First-principles data

We ran DFT-r2SCAN on Pd₈La₂P (Amm2) and found that its mean interband ε2 from 800 to 2500 nm is 36.

We ran r²SCAN shifted to the HSE06 gap on SbAsO4 (C2/c) and found that its refractive index at long wavelengths is 2.06, its electronic permittivity is 4.26, its refractive index at 589 nm is 2.12, its birefringence at long wavelengths is 0.181, its birefringence at 589 nm is 0.201 and its Abbe number is 28.

We ran DFT-r2SCAN on Pt₂Ta₃N (P4₁32) and found that its unscreened plasma energy of free electrons is 2.18 eV, its lowest plasmon is 18.30 eV, its sunlight absorbed by an opaque piece is 40 %, its daylight through a 10 nm film is 23 % and its mean interband ε2 from 800 to 2500 nm is 60.

When Au₃AgSr₃ (C2/m) is calculated with DFT-r2SCAN, the field gradient Vzz (Ag) is 5.89 ×10²¹ V/m² and the field gradient's asymmetry (Ag) is 0.28.

We ran DFT-r2SCAN on MnRh2As (Immm) and found that its nearest neighbours (Rh–As) is 2.49 Å and its nearest neighbours (Mn–Rh) is 2.64 Å.

We ran DFT-r2SCAN on the Mössbauer hyperfine parameters of 119Sn in SnPdTi (P6₃/mmc) and found that its isomer shift against CaSnO3 or SnO2 (Sn) is 1.54 mm/s, its quadrupole splitting (Sn) is -1.36 mm/s, its field gradient Vzz (Sn) is 16.4 ×10²¹ V/m² and its field gradient's asymmetry (Sn) is 0.02.

When AlRh₁₄Ni (P4/mmm) is calculated with DFT-r2SCAN, the site moments (Ni) is 0.94 μB.

We ran DFT-r2SCAN on Zn₄PdRh₃ (I4/mmm) and found that its bulk modulus is 187 GPa.

When Cu5ZnP (P4/mmm) is calculated with DFT-r2SCAN, the permittivity at 633 nm (ε1) is -10 and the permittivity at 633 nm (ε2) is 11.

When La8Ni2Ir (C2/m) is calculated with DFT-r2SCAN, the log moment slope with log volume is 1.75 and the hydrostatic bulk modulus is 24.9 GPa.

We ran DFT-r2SCAN on InAgLa₂S₅ (Cmc2₁) and found that its energy above hull is 34 meV/atom, its cohesive energy is 4.72 eV/atom and its density is 5.37 g/cm³.

When BaNi2SbAs (I4mm) is calculated with DFT-r2SCAN, the electrons per atom (filled shells, Ba 5p) is 6.0, the band centre from the Fermi level (filled shells, Ba 5p) is -13.89 eV, the electrons per atom (filled shells, Ni 3d) is 8.9, the band centre from the Fermi level (filled shells, Ni 3d) is -1.98 eV, the electrons per atom (filled shells, Sb 5s) is 1.7 and the band centre from the Fermi level (filled shells, Sb 5s) is -9.91 eV.

We ran r²SCAN+rVV10 on Au₂SrTe₂ (I4₁/amd) and found that its electron mass (in the ab plane) is 0.41 m_e and its electron mass (along c) is 0.20 m_e.

When AlYLa (I4mm) is calculated with DFT-r2SCAN, the field gradient Vzz (La) is -14.6 ×10²¹ V/m², the field gradient's asymmetry (La) is 0.00, the quadrupole coupling size (La) is 72.5 MHz, the highest NQR line (La) is 15.5 MHz, the field gradient Vzz (Y) is -2.82 ×10²¹ V/m² and the field gradient's asymmetry (Y) is 0.00.

We ran r²SCAN+rVV10 on SnMgCu₂Te₄ (I-42m) and found that its shear modulus is 19.4 GPa, its Young's modulus is 51.4 GPa, its Poisson ratio is 0.33, its density is 5.49 g/cm³, its hydrostatic bulk modulus is 49.9 GPa and its universal anisotropy index is 0.83.

When the Mössbauer hyperfine parameters of 119Sn in SnIn₅Zr₆ (Immm) is calculated with DFT-r2SCAN, the isomer shift against CaSnO3 or SnO2 (Sn) is 1.71 mm/s, the quadrupole splitting (Sn) is 1.38 mm/s, the field gradient Vzz (Sn) is -16.6 ×10²¹ V/m² and the field gradient's asymmetry (Sn) is 0.10.

When Mo₂BiS₂ (P2₁/m) is calculated with DFT-r2SCAN, the unscreened plasma energy of free electrons is 2.67 eV, the least unscreened plasma energy over polarisations is 1.25 eV, the lowest plasmon is 20.67 eV, the sunlight absorbed by an opaque piece is 57 %, the daylight through a 10 nm film is 28 % and the width of hyperbolic range is 0.31 eV.

When InBaTe₂ (P2₁/c) is calculated with r²SCAN+rVV10, the nearest neighbours (In–Te) is 2.93 Å and the nearest neighbours (Ba–Te) is 3.45 Å.

When LiLa4NiO8 (Cmmm) is calculated with r²SCAN+U, the mean Bader basin volume (Li) is 2.6 Å³, the mean Bader basin volume (La) is 17.6 Å³, the mean Bader basin volume (Ni) is 7.2 Å³ and the mean Bader basin volume (O) is 12.7 Å³.

When Cr₂N (P2₁/c) is calculated with DFT-r2SCAN, the resistivity times mean free path along worst axis is 172 ×10⁻¹⁶ Ω m².

We ran DFT-r2SCAN on BaCuZnF7 (P21/c) and found that its distance to the next valence band of its spin is 0.00 eV.

When C₁₆H₁₅NO₄ (P-1) is calculated with r²SCAN+rVV10, the mean Bader charge (C) is 0.26 e, the mean Bader charge (H) is 0.13 e, the mean Bader charge (O) is -1.21 e and the mean Bader charge (N) is -1.34 e.

When Sn2Zn3Ru2 (Pnma) is measured, the volume is 16.77 Å³/atom (293 K, diffraction). When Sn₂Zn₃Ru₂ (Pnma) is calculated with DFT-r2SCAN, the volume is 17 Å³/atom.

When Pd4Zn8In (Pmm2) is calculated with DFT-r2SCAN, the electrons per atom (filled shells, In 5p) is 2.5 and the band centre from the Fermi level (filled shells, In 5p) is -3.42 eV.